First-principles data

formula	space group	case	method	remark	calculated band gap [eV]	experimental value
GaAlPAs	Pmm2	uniaxial [010] strain of -2.4%, laterally clamped	LDA	-	0.94	-
KNaH2S2	Pm	-	HSE06@PBE	-	3.89	-
HfPtS4	P2/m	-	GW (G₀W₀@PBE)	-	1.39	-
LuTlPI	R3m	-1.2% biaxial strain parallel to (0001)	HSE06@PBE	-	2.20	-
SnGeTe2	Cm	-	r2SCAN+rVV10	-	0.50	-
Zn4SSeTe2	P3m1	-	HSE06	-	1.47	-
ordered In0.75Ga0.25N	P63mc	-	HSE06@PBE	-	1.16	-
ZnHgSSe	P3m1	at 0.5 GPa	LDA (VWN)	doubtful: the gap is so narrow that the bands may be crossed or inverted	0.05	-
TiO2	P42/nmc	-	revPBE	-	2.50	TiO2 (TiO2(B)): band gap 3.0 eV (n-type)
ordered InP0.5As0.5	P3m1	-1% strain applied along the [0001] axis	GW (G₀W₀@PBE)	-	0.66	-
ordered WSe1.5Te0.5	-	2D sheet	PBE	-	1.41	-
Mg4ZnO5	I4/m	+2% biaxial strain in the (001) plane	HSE06@PBE	-	4.96	-
Mg2Zn4SSe5	P3m1	+0.8% biaxial strain parallel to (0001)	LDA	-	1.63	-
CdZnSeTe	Ima2	-	HSE06@PBE	-	1.05	-
InGa2PBi2	I-4m2	+3% biaxial strain parallel to (001)	r2SCAN+rVV10	-	0.00	-
Pb2ZrTiO6	P4/mmm	at 2.5 GPa	r2SCAN+rVV10	-	2.66	-
Zn4SnSiO8	I-4	-	PBE	-	1.82	-
In2AlAsSb2	Pm	-0.5% biaxial strain parallel to (010)	PBE+D3(BJ)	-	0.00	-
wurtzite ZnS	-	-	PBEsol	-	2.16	band gap 3.87 eV
InSbSeTe2	-	2D sheet	HSE03	-	0.99	-
HfZrSi2O8	I-4m2	+3% biaxial strain in the (001) plane	PBE	-	4.71	-
La2BiF2Cl	P4mm	-	r2SCAN	-	0.47	-
Cu2Ti3TeP6O24	R3	+3% biaxial strain in (0001), no Poisson relaxation	PBE0+D3(BJ)	-	3.12	-
CoSe	P63/mmc	at 3 GPa	rSCAN	-	0.00	-